Simulation summary

We ran r²SCAN on SnPt2O6 [C2/m, No. 12] (+4.5% shear strain between [001] and [010]) and found that its calculated bandgap energy is 1.9 eV.
We ran HSE06+D3(BJ) on Bi2Sb2Se3Te3 [R3m] (R3m order with 0% unlike pairs) and found that its calculated bandgap energy is 0.4 eV.
When Sn6AlGa2N3 [C2/m] is calculated with PBEsol, the calculated bandgap energy is 0.0 eV.
When Au3SiTe4 [I-42m] is calculated with HSE06, the calculated bandgap energy is 0.0 eV.
When Au4Ga3Bi3 [P3m1] is calculated with HISS, the calculated bandgap energy is 0.0 eV.
We ran HSE06+D3(BJ) on C2H7N3O2 [P-1, No. 2] (at 1 GPa) and found that its calculated bandgap energy is 5.2 eV.
We ran HSE06+D3(BJ) on NbSnS2Se2 [P-3m1, No. 164] and found that its calculated bandgap energy is 0.0 eV.
We ran BEEF-vdW on In2TeSe [P-3m1, No. 164] and found that its calculated bandgap energy is 0.3 eV.
We ran HSE06 on CoNi3Al4 [P4/mmm, No. 123] and found that its calculated bandgap energy is 0.0 eV.
When BaGd2Se3 [C2/m] is calculated with HSE06, the calculated bandgap energy is 0.0 eV.
When MnMoS4Cl [P4/nmm] is calculated with r²SCANh, the calculated bandgap energy is 0.0 eV.
When Cu2ZnSiS4 [Ama2] is calculated with r²SCAN, the calculated bandgap energy is 1.5 eV. In the lab, Cu2ZnSiS4 (wurtz-stannite, Pmn21) shows a band gap of 2.99 eV (indirect, E perpendicular to c, extrapolated to 0 K).
We ran PBEsol on La2Au2AlInGa4 [Pmm2, No. 25] and found that its calculated bandgap energy is 0.0 eV.
We ran LDA on Zr2VN3 [Immm, No. 71] (-0.5% uniaxial strain along [100]) and found that its calculated bandgap energy is 0.0 eV.
When C7H3ClN2O2 [P-1, No. 2] (at 6 GPa) is calculated with HSE06+D3(BJ), the calculated bandgap energy is 3.4 eV.
When A15 Nb3Al [Pm-3n, No. 223] (at 1.5 GPa) is calculated with r²SCAN, the calculated bandgap energy is 0.0 eV. Experimentally, Nb3Al (Pm-3n) at ambient pressure has a band gap of 0 eV (a metal, no gap).
We ran SOGGA11-X on eta-UO3 (+5.4% shear strain between [100] and [010]) and found that its calculated bandgap energy is 6.1 eV. In the lab, unstrained UO3 (phase not stated) shows a band gap of 2.3 eV.
When fluorite-type SiO2 [Fm-3m] is calculated with GW (G0W0@HSE06), the calculated bandgap energy is 4.0 eV. Measurements on SiO2 (phase not stated) find a band gap of 9.0 eV (indirect).
When Rb3K2AgSb2 [R-3m] is calculated with r²SCAN, the calculated bandgap energy is 1.3 eV.
When ZrTiSe6 [P-1, No. 2] (on the lattice of ZrTiTe6) is calculated with HISS, the calculated bandgap energy is 1.9 eV.
We ran r²SCAN on tetragonal CaTiO3 and found that its calculated bandgap energy is 2.7 eV. In the lab, CaTiO3 (Pnma) shows a band gap of 3.6 eV (approximate).
When BiSb3S3Te3 [Pm, No. 6] is calculated with evGW0@r²SCAN, the calculated bandgap energy is 0.4 eV.
When Cs2NaNbOF5 [I4mm, No. 107] (+1% uniaxial strain along [110], other dimensions held) is calculated with LDA, the calculated bandgap energy is 0.0 eV.
We ran r²SCAN+SOC on CaSn2Bi2 [R-3m, No. 166] (-3% biaxial strain in the (10-10) plane) and found that its calculated bandgap energy is 0.0 eV.
We ran SOGGA11 on Nb7Ge [I4/mmm] and found that its calculated bandgap energy is 0.0 eV.
When Ba3Mg6Pt3Ag2Au [Fmm2, No. 42] (+3% biaxial strain in the (010) plane, other dimensions held) is calculated with HSE12s, the calculated bandgap energy is 0.0 eV.
We ran HSEsol on YRu3AlSn [P-6m2, No. 187] and found that its calculated bandgap energy is 0.0 eV.
We ran AK13 on CsKInBi [R3m, No. 160] (at 0.5 GPa) and found that its calculated bandgap energy is 1.0 eV.
We ran HSEsol on Co3N [P6322] (+0.8% biaxial strain in the (10-10) plane) and found that its calculated bandgap energy is 0.0 eV.
We ran HSE06 on Be2Ge2P3As [C2] and found that its calculated bandgap energy is 1.5 eV.
We ran HSE06 on MnAl [Pm-3m, No. 221] (+1% biaxial strain in the (110) plane) and found that its calculated bandgap energy is 0.0 eV.
When CSe2 [Cmce, No. 64] is calculated with evGW0@PBEsol, the calculated bandgap energy is 4.7 eV.